Computed values

Compound, Symmetry, System, experiment, Method, Remark, Result
Cs3AsTe4(301), "Pnma, No. 62", -, -, r2SCAN+rVV10, perhaps lowered by a distortion, surface energy 0.29 J/m²
ordered In0.2Al0.8Sb, "I-4, No. 82", carriers: electrons, -, "a thermal average over PBEsol's bands (fitted to HSE06's, with spin-orbit coupling)", -, electrons' conductivity mass on HSE06's bands 0.294 mₑ
Be13B6, "C2/m, No. 12", -, -, r²SCAN, -, energy of formation -0.01 eV per atom
LiAlO2, R-3m, -, LiAlO2 (phase not stated): formation enthalpy = -1190 kJ/mol (298 K), r²SCAN, -, energy of formation -2.73 eV per atom
HfOS, "P4/nmm, No. 129", -, -, r2SCAN+rVV10, -, bulk modulus 192 GPa
LiSi2As3, Cmc21, (100) surface, -, r2SCAN+rVV10, -, surface energy 0.68 J/m²
rhombohedral Lu6MoO12, -, -, -, TASK, -, computed excess of the least direct gap over the band gap in TASK 0.07 eV
GeSe, "C2/m, No. 12", -, "GeSe (Pnma): band gap = 1.08 eV (powder, optical reflectance); GeSe (orthorhombic layered, Pnma): smallest direct gap = 1.21 eV (300 K, photoreflectance)", HSE06, -, computed least direct gap 0.57 eV; computed band gap with spin-orbit coupling 0.53 eV
Zr2BSe(10-17), "R-3m, No. 166", -, -, r²SCAN, -, work function 4.00 eV
Cu7Ge2, "P-62m, No. 189", element: Cu, -, r²SCAN, -, mean screening shift of Cu 2p3/2 0.10 eV
Ba2Mg17, "R-3m, No. 166", -, -, r²SCAN, -, energy of formation -0.07 eV per atom
AgIn5(102), "P4/mmm, No. 123", -, -, r²SCAN, perhaps lowered by a distortion, surface energy 0.39 J/m²
Sc4Ga4Ti7GeNb4Sb4O48(100), "Cm, No. 8", -, -, r²SCAN, -, surface energy 1.14 J/m²
BaPdP2O7, "C2/c, No. 15", -, -, r2SCAN+rVV10, -, energy of formation -2.35 eV per atom
ordered Hg0.5Cd0.5P2, "C2221, No. 20", -, -, r2SCAN+rVV10, -, net moment 0.00 μB per atom
K2MgP, "P4/nmm, No. 129", -, -, r²SCAN, -, bulk modulus 9 GPa
LiIn2, "Immm, No. 71", -, -, r²SCAN, -, shear modulus 17 GPa; Young's modulus 44 GPa
ordered CaTe0.5Se0.5, "R-3m, No. 166", "carriers: holes, per-atom: 0.1", -, r²SCAN, -, superconducting temperature with 0.1 holes per atom in r2SCAN 0.0 K; superconducting temperature by anisotropic theory with 0.1 holes per atom in r2SCAN 0.0 K; electron-phonon coupling λ with 0.1 holes per atom in r2SCAN 0.28; logarithmic mean energy of the phonons that couple with 0.1 holes per atom in r2SCAN 8.5 meV
BaB6O10, "P21, No. 4", -, -, r²SCAN, -, shear modulus 140 GPa; Young's modulus 332 GPa
Zn4H2SCl4, "P63mc, No. 186", -, -, HSE06, -, computed least direct gap 4.90 eV; density 2.74 g/cm³; energy above competing phases 29 meV/atom
Na2Ta3S6, "R32, No. 155", -, -, r²SCAN, -, energy of formation -1.38 eV per atom
ZnCo2Se4, Fd-3m, "temperature: 600, bands: hse06, carriers: electrons, doping: 19", -, r2SCAN's bands fitted to HSE06's (with spin-orbit coupling), -, "band gap of the bands used, in HSE06 with spin-orbit coupling 0.89 eV"
MgMo2N3, "P63/mmc, No. 194", -, -, r²SCAN, -, logarithmic mean energy of the phonons that couple in r2SCAN 38.5 meV; London penetration depth without defects in r2SCAN 64 nm; coherence length without defects in r2SCAN 761 nm; product of λ and the phonons' mean square energy in r2SCAN 822 meV²
Ge2SiN4, "P21/m, No. 11", -, -, HSE06, -, computed least direct gap 4.49 eV; computed band gap with spin-orbit coupling 4.43 eV